DFT results

CuBSSe (Cc, #9), (010) slab, 3.6 Å thick film; r²SCAN+SOC; calculated Eg^dir 1.924 eV
CrIr3 (P63/mmc, #194); PBEsol+DMFT; largest lasting magnetic moment of any d shell in the paramagnetic regime 0.458 Bohr magnetons; largest unscreened (instantaneous) d-shell local moment 2.100 Bohr magnetons; effective mass enhancement 1.252
KNaTl2O2 (Cm, #8); HSE06 hybrid DFT; lattice parameter a 12.93 Å; b lattice parameter 3.573 Å; cell parameter along the c axis 6.091 Å; mass density 6.179 g/cm^3; mean nearest-neighbour (NN) spacing 2.398 Å; cell angle beta (conventional cell) 106.1 deg
Ga8P2As3Sb3 (P3m1, #156), neutral Sb interstitial, relative to the pure elements, supercell of 48 atoms; DFT (PBEsol) (remark: doubtful: the cell, or its vacuum, may be too small for this result); formation energy E_f 2.46 eV
Al6BP7 (R3m, #160), neutral P monovacancy (site 4 of 7), 56 atoms per supercell; r2SCAN meta-GGA; largest atomic spin magnetic moment 0.095 Bohr magnetons
Mg2Au9 (C2/m, #12), (001) slab, 12.4 Å thick film; HSE06 hybrid DFT; workfunction 4.67 eV
ZrTi2C3 (I4/mmm), Si substituting for C (next to 2 Ti and 4 Zr), 1 in 15; HSE06 hybrid DFT; substitution energy E_sub 3.76 eV
Co (Fm-3m), Ca substituting for Co, 1 in 27; GAM (remark: doubtful); total spin magnetic moment of the cell 45.69 Bohr magnetons
CsAgCdTe2 (I-4m2); DFT (PBEsol) (remark: doubtful); static k value 13.4
Fe5NiAl6 (Cmmm, #65); DFT (PBEsol); polycrystalline longitudinal elastic wave velocity vl 7.447 km/s; aggregate shear-wave velocity VS 4.259 km/s; elastic Debye temperature θD 624.4 K
Mn2ZnC, (11-20) film, ≈8-Å-thick layer, indices in the ordered crystal's lattice basis; r2SCAN meta-GGA (remark: doubtful); workfunction 4.15 eV
FePt2 (I41/amd, #141), (001) slab, 11.5 Å thick film; HSE06 hybrid DFT; calculated energy band gap 0.00 eV
InGa3TeSe3 (Cm, #8), sheet, layer count 2; r²SCAN+D4; calculated energy band gap 1.32 eV
bismuth tantalate (Cm, #8), (010) slab, 7.9 Å thick film; SCAN; calculated Eg^dir 3.496 eV; vs expt.: bulk BiTaO4 (P-1): band gap = 2.77 eV (powder, UV-visible diffuse reflectance)
La2MnIr3 (R-3m, #166), neutral Mn monovacancy, relative to the pure elements, supercell of 24 atoms; r²SCAN+rVV10; formation energy E_f 1.82 eV
MgZr2Ir3 (P4/mmm); DFT-LDA; DOS near EF (about ±0.4 eV) 0.529 states/eV per atom
Mg4Co (I4/m, #87), Cd-on-Mg substitution, 1 out of 20; r2SCAN meta-GGA; lattice parameter a 7.656 Å; cell parameter along the c axis 3.116 Å; average bond length at the dopant site (2 nearest neighbors) 2.702 Å; volumetric strain based on volume per atom -0.509 %
ZrTa2SiC4 (P3m1), (11-20) surface, 6.7 Å film; DFT (PBEsol); γ_surf 1.89 J m-2
Ag2HgGeTe4 (I-4, #82), Co-on-Ag substitution (site 1 of 2), 1 out of 8; r2SCAN meta-GGA (remark: doubtful: the run may have ended in a false, metastable or unconverged electronic or spin state); average bond length at the dopant site (4 nearest neighbors) 2.570 Å
AgSbSe (Pnma), (010) surface, 4.3 Å film; HISS+SOC; calculated Eg^dir 0.900 eV
ZrNbAlC (P63mc), In substituting for Al, 1 in 8; HSE06 hybrid DFT; DOS near EF (about ±0.4 eV) 0.266 states/eV per atom
Cs2SiH6 (P-3m1); EV93; hole eff. mass (directional harmonic avg.) 1.846 m_0
spinel Mg2VO4, Cd-on-vanadium substitution, 1 out of 4; AM05 (remark: doubtful: it includes the strain energy of another functional's geometry); substitution energy E_sub 2.96 eV
SrPb3Cu2O6 (C2, #5); r2SCAN meta-GGA; hole eff. mass (directional harmonic avg.) 0.354 m_0; largest atomic spin magnetic moment 0.449 Bohr magnetons